compound; space group; method; ΔE_f [eV atom⁻¹]; lab value
C8H6N2S6; P21/c; r2SCAN+rVV10; 0.07; -
L12 scandium trialuminide; -; DFT (r2SCAN); -0.48; formation enthalpy -174 kJ/mol (L12 ordered cubic, 300 K)
triclinic CaLaFeVO6; No. 1; r2SCAN+U; -2.88; -
Li10N3At; P-6m2; DFT (r2SCAN); -0.57; -
rhombohedral BiAuO2; No. 166; DFT (r2SCAN); -0.73; -
La2AuZn5; Cmcm; DFT (r2SCAN); -0.49; -
Rb3KU2Te6; C2/m; r2SCAN+rVV10; -1.20; -
hexagonal MgNi2Sn; No. 194; DFT (r2SCAN); -0.20; -
tetragonal MgRh2Al2; No. 127; DFT (r2SCAN); -0.86; -
tetragonal MgAu2F8; No. 82; DFT (r2SCAN); -1.85; -
tetragonal Nb3In; No. 123; DFT (r2SCAN); -0.09; -
monoclinic MnNbO3F; No. 11; r2SCAN+U; -2.85; -
monoclinic Sr3PtGa3; No. 12; DFT (r2SCAN); -0.65; -
cubic TiV4W; No. 216; DFT (r2SCAN); -0.02; -
rhombohedral BiAuTe2; No. 166; r2SCAN+rVV10; 0.01; -
YIn3Br6; P21/c; r2SCAN+rVV10; -1.28; -
rhombohedral LaEuSe2; No. 166; r2SCAN+rVV10; -2.30; -
trigonal AgPbInCl6; No. 163; r2SCAN+rVV10; -1.26; -
monoclinic CdC4N2H4Cl2; No. 12; r2SCAN+rVV10; -0.33; -
tetragonal Ba2PtZn3Sn4; No. 115; DFT (r2SCAN); -0.53; -
triclinic MnPd7Au4; No. 2; DFT (r2SCAN); -0.20; -
orthorhombic Ba3Pd4Bi4; No. 71; r2SCAN+rVV10; -0.77; -
orthorhombic GaIrS; No. 31; DFT (r2SCAN); -0.51; -
triclinic C20H24Cd2Cl4N2O4; No. 2; r2SCAN+rVV10; -0.39; -